AuCuSn (I4/mmm)
functional: DFT (PBE)
volume: 18.8 Å³ per atom

Si$_2$CGe (Cm, monoclinic)
functional: DFT (PBEsol)
volume: 15.0 Å³ per atom

antiferrodistortive SrTiO$_3$, -2.4% biaxial strain in the (001) plane
functional: rigid-ion Morse (force field)
remark: doubtful
volume: 11.8 Å³ per atom
expt.: unstrained SrTiO3 (I4/mcm): volume 11.84 Å³/atom (diffraction)

LiPtF$_6$ (R$\bar{3}$, rhombohedral), +0.5% uniaxial strain along [0001]
functional: MACE-MPA-0 (machine-learned potential)
volume: 13.7 Å³ per atom

B1 NaF
functional: DFT (PBE)
volume: 12.9 Å³ per atom
expt.: volume 12.44 Å³/atom (303 K, diffraction)

Ba3Si6N2O12 (P-3), +2% uniaxial strain along [1-100]
functional: PET-MAD-S 1.6 (machine-learned potential)
volume: 13.9 Å³ per atom

LaLuGa$_2$O$_6$ (I$\bar{4}$2m, tetragonal)
functional: DFT (PBEsol)
volume: 11.1 Å³ per atom

ordered W$_{0.25}$Mo$_{0.75}$S$_2$ (Cm, monoclinic), +2% uniaxial strain along [010]
functional: GFN1-xTB (tight binding)
remark: doubtful: it relaxed to a cell whose proportions differ from the given one's by over 8%
volume: 17.6 Å³ per atom

InGa$_3$N$_3$Sb (P3m1, trigonal)
functional: DFT (LDA)
volume: 15.1 Å³ per atom

PdAu$_2$In$_3$ (Cmmm, orthorhombic), -3% biaxial strain in the (100) plane
functional: DFT (PBEsol)
volume: 20.4 Å³ per atom

InGaPSb (Pm), -1.5% uniaxial strain along [100]
functional: PET-OMAD-S (machine-learned potential)
volume: 26.6 Å³ per atom

HfCoNiSi$_6$ (P3m1, trigonal), at 2.5 GPa
functional: PET-OMat-S (machine-learned potential)
volume: 14.5 Å³ per atom

2H-CuAlO2 (P63/mmc), -1.5% uniaxial strain along [0001]
functional: rigid-ion Morse (force field)
volume: 9.7 Å³ per atom
expt.: unstrained CuAlO2 (P63/mmc): volume 9.99 Å³/atom (diffraction)

Ru$_7$Ni$_3$ (Amm2, orthorhombic), -1.6% biaxial strain in the (100) plane
functional: DFT (r2SCAN)
volume: 12.4 Å³ per atom

Ca$_2$TiSnO$_6$ (Amm2, orthorhombic)
functional: LDA+U
volume: 12.2 Å³ per atom

ordered Ga$_{0.5}$In$_{0.5}$As$_{0.5}$Sb$_{0.5}$ (P3m1, trigonal)
functional: DFT (PBE)
volume: 29.9 Å³ per atom

omeiite (OsAs2) (Pnnm), +0.5% biaxial strain in the (010) plane
functional: DFT (LDA)
volume: 17.0 Å³ per atom
expt.: unstrained OsAs2 (Pnnm): volume 16.82 Å³/atom (diffraction)

B2 NiAl (Pm$\bar{3}$m, cubic)
functional: DFT (PBE)
volume: 12.1 Å³ per atom
expt.: volume 11.96 Å³/atom (diffraction)

Li$_2$CuBi (Fm$\bar{3}$m, cubic), at 4 GPa
functional: DFT (PBEsol)
volume: 15.3 Å³ per atom

zinc-blende CdTe, +3.6% uniaxial strain along [001]
functional: PET-OMat-S+D3(BJ) (machine-learned potential)
volume: 34.9 Å³ per atom
expt.: unstrained CdTe (F-43m): volume 34.01 Å³/atom (diffraction)

kochkarite (PbBi$_4$Te$_7$)
functional: GFN1-xTB (tight binding)
volume: 30.3 Å³ per atom

Rb$_2$PtC$_2$ (P$\bar{3}$m1, trigonal)
functional: MS2
volume: 26.4 Å³ per atom
expt.: volume 26.08 Å³/atom (diffraction)

B1 LiCl, +1.5% biaxial strain in the (110) plane
functional: DFT (r2SCAN)
volume: 17.1 Å³ per atom
expt.: unstrained LiCl (Fm-3m): volume 17.00 Å³/atom (diffraction)

Al$_7$N$_2$P$_3$As$_2$ (Cm, monoclinic), at 6 GPa
functional: PET-MAD-S 1.6+D3(BJ) (machine-learned potential)
volume: 16.4 Å³ per atom